Simulation summary

monoclinic ordered Al2S0.5Se2.5 in C2/m; PET-OMAD-S (machine-learned potential); average volume per atom: 20.3 A^3/atom
monoclinic Ca5MgTe5S in Cm, (100)-plane biaxial strain: -1.5%; evGW0@r²SCAN; calculated band gap Eg: 3.04 eV
hexagonal Mg6AgGa2 in P-62m; DFT (r2SCAN); average volume per atom: 19.7 A^3/atom
monoclinic Ge10SiC in Cm, at 1 GPa; DFT (r2SCAN); electronic DOS in a window of about ±0.4 eV centered on the Fermi energy: 0.079 states/eV per atom
orthorhombic Rb2CaMgSb2 in Ima2; N12 (remark: doubtful: it includes the strain energy of another functional's geometry); total-energy difference E − E(ordered P-4m2): 9.303 meV per atom
triclinic Mo2O2ICl7 in P1; TPSSh; calculated band gap Eg: 1.19 eV
CdLaCuAsP in Cm, on the lattice of MgLaCuAsP; DFT-PBEsol; calculated Eg (direct): 0.918 eV
Rb2ZnCl2Br2 in I4/mmm; DFT (LDA); heat of formation: -1.82 eV atom⁻¹
tetragonal URh2Si2 in I4/mmm; rVV10; average volume per atom: 16.7 A^3/atom; vs observed: volume 16.10 Å³/atom (diffraction)
cubic Au7Al in Fm-3m; r²SCAN+SOC; calculated band gap Eg: 0.00 eV
KRb3Li4Te4 in I4mm, -0.5% biaxial strain in the (001) plane; DFT-PBEsol (remark: doubtful); directionally averaged hole effective mass (harmonic mean): 0.746 m0
trigonal Rb2PtC6N6 in P-31m; DFT-PBEsol; εs: 3.5